DFT results

We ran RPBE on the (110) surface of Ga2 N1 Ta3 (P4₁32) and found that its RPBE adsorption energy of H is -1.04 eV, its DFT-RPBE OH adsorption energy is -1.853 eV and its RPBE ΔΔE_ads (H − OH) is 0.81 eV.

We ran r2SCANh on Hg16Cd16O31Se (Cm) and found that its calculated Eg^SOC is 1.66 eV, its ρ is 8.83 g/cm3 and its formation energy with respect to competing phases is 34 meV/atom.

We ran r2SCAN on the (111) surface of Ba2Al7Si (P-4m2) and found that its surface energy per unit area is 0.81 J/m^2.

We ran r2SCAN on Hg7 Nd2 (P-3m1) and found that its E_f is -0.39 eV per atom.

We ran DD-RSH-CAM with spin-orbit coupling on In5 S6 Tl1 (P2₁/m) and found that its calculated VBM–CBM gap is 1.93 eV.

We ran r2SCAN on Cu5 Ni5 Y2 (Pmmm) (remark: 43% if the elements aren't told apart) and found that its fractional area of the dominant set of symmetry-equivalent faces on the Wulff polyhedron is 30 %.

We ran the Bethe-Salpeter equation (on r2SCAN's bands) on perovskite CaTiO₃ (Pnma) (gap: G0W0) and found that its BSE binding energy of the lowest singlet exciton is 0.448 eV, its E(first bright exciton) − E(S1) is 161 meV, its offset above S1 of the lowest singlet exciton that is not optically dark is 161 meV, its total oscillator strength density of the lowest-lying bright exciton is 0.44 per nm³, its lowest bright exciton oscillator strength for optimally polarised light is 1.3 per nm³ and its singlet–triplet energy gap ΔEST is 30.5 meV.

When Hg3 In3 Zr2 (P4mm) is calculated with r2SCAN+rVV10, the shear modulus of elasticity is 46 GPa and the elastic modulus is 119 GPa.

When O4 Sn1 Sr2 (Cmce) is calculated with r2SCAN, the E_f is -2.64 eV per atom.

We ran r2SCAN+rVV10 on P2Te2O9 (Cc) and found that its magnetic moment per atom is 0.00 μB/atom.

When Ag1 Rb1 Se4 (P2₁2₁2₁) is calculated with r2SCAN+rVV10, the bulk modulus K is 20 GPa.

When Cd4 S3 Se1 (Pmn2₁) is calculated with a calculation of effective masses (r2SCAN on HSE06+D3's structure, without spin-orbit coupling), the electron effective mass for density of states calculations is 0.15 mₑ, the DOS effective mass md* for holes is 1.62 mₑ, the direction-averaged hole mass is 1.14 mₑ, the minimum CB to CB+1 separation ΔE_min around the CBM is 1.46 eV, the smallest principal value of the conduction-band effective mass tensor is 0.15 mₑ and the maximum directional electron effective mass is 0.16 mₑ.

We ran r2SCAN+rVV10 on the (310) surface of Ga3 Sc5 (I4/mcm) and found that its surface energy per unit area is 1.58 J/m^2.

When the (010) surface of Ba4Cu (Cmce) is calculated with r2SCAN+rVV10, the workfunction is 2.42 eV.

We ran HSE06 on S1 Se3 Sn4 (Pm) and found that its calculated VBM–CBM gap is 1.12 eV. When S1 Se3 Sn4 (alloy, Pnma) is measured, the band gap is 0.99 eV (77 K).

When the (100) surface of cubic Ni₄N is calculated with RPBE, the RPBE adsorption energy of H is -0.618 eV.

When Cd1 O4 Zn3 (Pmn2₁) is calculated with HSE06, the calculated direct gap Eg^dir is 1.99 eV and the calculated Eg^SOC is 1.98 eV. In the lab, Cd1 O4 Zn3 (alloy, P63mc) shows a band gap of 2.46 eV (film, near-band-edge luminescence).

We ran r2SCAN on the (100) surface of Rh1 Sb1 Sc1 (Pnma) (remark: perhaps lowered by a distortion) and found that its surface energy per unit area is 1.10 J/m^2.

We ran r2SCAN+rVV10 on Cl9 Fr3 Sb2 (Pnma) and found that its ρ is 4.48 g/cm3 and its formation energy with respect to competing phases is -34 meV/atom.

When TiWB (Cmcm) is calculated with r2SCAN, the magnetic moment per atom is 0.00 μB/atom.

When N1 Ti3 Zr1 (Cm) is calculated with r2SCAN, the shear modulus of elasticity is 68 GPa and the elastic modulus is 173 GPa.

When Al1 Li2 Mg6 (Fmmm) is calculated with r2SCAN, the shear modulus of elasticity is 21 GPa and the elastic modulus is 52 GPa.

When Ge1 Hf3 O8 (I-42m) is calculated with G₀W₀@r2SCAN, before the exciton, the calculated G0W0 band gap without excitonic effects is 6.92 eV.

We ran r2SCAN+rVV10 on the (001) surface of CuHg2AlS4 (I-4) (remark: may be polar) and found that its surface energy per unit area is 0.63 J/m^2.

We ran r2SCAN on C1 La4 Pb2 (I4/mmm) and found that its shear modulus of elasticity is 30 GPa and its elastic modulus is 77 GPa.

When the (100) surface of Hg4 Mg8 S15 Te1 Zn4 (Cm) is calculated with r2SCAN, the surface energy per unit area is 0.55 J/m^2.

We ran band alignment (HSE06, as a correction to r2SCAN+rVV10) on the (110) surface of Se1 Zn1 and found that its lowest carrier injection barrier from GaAs calculated with the HSE06 hybrid functional is 0.02 eV, its hole barrier height Φh from GaAs (HSE06, most stable facet) is 1.00 eV and its HSE06 conduction band offset relative to GaAs for the most stable surface is 0.02 eV.

When I2 O1 Sn2 (C2/m) is calculated with HSE06, the calculated direct gap Eg^dir is 2.17 eV, the calculated Eg^SOC is 2.00 eV, the ρ is 5.03 g/cm3 and the formation energy with respect to competing phases is 28 meV/atom.

We ran r2SCAN, harmonic on Be1 Ge1 N2 (Pna2₁) and found that its r2SCAN frequency of the lowest optical mode at Γ (negative values denote imaginary frequencies) is 183 cm⁻¹, its r2SCAN frequency of the highest-lying Γ phonon before the LO-TO correction is 824 cm⁻¹, its min. cell-doubling phonon freq. (r2SCAN, imaginary as negative) is 139 cm⁻¹, its largest imaginary phonon frequency (r2SCAN, given as negative, 0 if none) is 0 cm⁻¹, its highest phonon frequency calculated with r2SCAN is 933 cm⁻¹ and its mean phonon wavenumber at the r²SCAN level is 545 cm⁻¹.

We ran r2SCAN on Eu3Ti2O7 (I4/mmm) and found that its ρ is 7.24 g/cm3, its formation energy with respect to competing phases is 1 meV/atom, its E_coh is 6.39 eV per atom and its density of states at the Fermi level is 0.38 per eV per atom.

We ran PBEsol on rock-salt NbC (Fm-3m) and found that its bulk modulus K is 322 GPa. Experimentally, it has a bulk modulus of 311 GPa (NaCl type).

We ran the study of doping limits (r2SCAN+rVV10, against HSE06's band edges) on Pd1 S6 Ta2 (C2/m) and found that its n-type Fermi-level pinning position below the conduction band edge is -0.97 eV, its EF − EV at the p-type doping limit is -0.34 eV and its minimum of the electron and hole doping limits is -0.97 eV.